First-principles data

1. ZnTe (F-43m): PET-OMat-S (machine-learned potential) volume 30 Å³ per atom [expt.: volume 28.22 Å³/atom (diffraction)]
2. WC-type WN: DFT (PBEsol) density 16.26 g/cm³, mean distance to the nearest neighbour 2.185 Å, lattice constant a 2.845 Å, lattice constant c 2.882 Å, mean distance from the W site to its 6 nearest neighbours 2.185 Å [expt.: density 15940 kg/m³ (hexagonal), a = 2.893, c = 2.826 Å (simple hexagonal, 298 K)]
3. NiO (No. 225), -2.4% biaxial strain in the (001) plane: DFT (PBE) (remark: doubtful) density of states within about 0.2 eV of the Fermi level 0.942 states/eV per atom, mean Fermi velocity 4.089 10⁵ m/s, energy relative to the unstrained cell 26.91 meV/atom, mean in-plane stress, positive in tension -3.352 GPa
4. Pd3Ni3GeSi2 (P-6), +1.5% biaxial strain in the (0001) plane, other dimensions held: SevenNet-l3i5 (machine-learned potential) energy relative to the unstrained cell 6.542 meV/atom, mean in-plane stress, positive in tension 5.123 GPa
5. V2NbCN2 (No. 6): DFT (LDA) theoretical band gap 0.0 eV
6. CaLa2CrO6 (No. 148): revPBE formation energy -2.8 eV per atom
7. Sr3Ta2S7 (No. 12), at 1 GPa: DFT (PBEsol) lattice constant a 6.705 Å, lattice constant b 6.701 Å, lattice constant c 12.52 Å, density 5.203 g/cm³, mean distance to the nearest neighbour 2.546 Å, mean distance from the Ta site to its 6 nearest neighbours 2.390 Å
8. InGa3S4 (P3m1): DFT (LDA) mean electron effective mass 0.15 electron masses
9. Ge2Ga2Te5 (No. 164), +2% biaxial strain in the (0001) plane, other dimensions held: DFT (LDA) theoretical band gap 0.0 eV
10. HfCoNiSi2 (No. 119), +1.5% biaxial strain in the (100) plane: DFT (PBE) theoretical band gap 0.0 eV
11. PbLa2ZrO6 (No. 155): DFT (PBEsol) theoretical smallest direct gap 1.770 eV
12. ordered In0.5Al0.5Sb (No. 156): DFT (PBE) mean electron effective mass 0.13 electron masses
13. Ti4GeC3 (P-43m): GFN1-xTB (tight binding) shear modulus (Hill average) 20.28 GPa, Young's modulus (Hill average) 57.22 GPa, elastic constant C11 131.1 GPa, elastic constant C12 95.30 GPa, elastic constant C44 22.03 GPa
14. double perovskite Ba2LiReO6 (Fm-3m): vdW-DF-C09 (remark: doubtful: it includes the strain energy of another functional's geometry) formation energy -2.7 eV per atom
15. CoAl2 (No. 70): DFT (PBEsol) density of states within about 0.4 eV of the Fermi level 0.631 states/eV per atom
16. SnO, sheet: DFT (LDA) mean electron effective mass 0.91 electron masses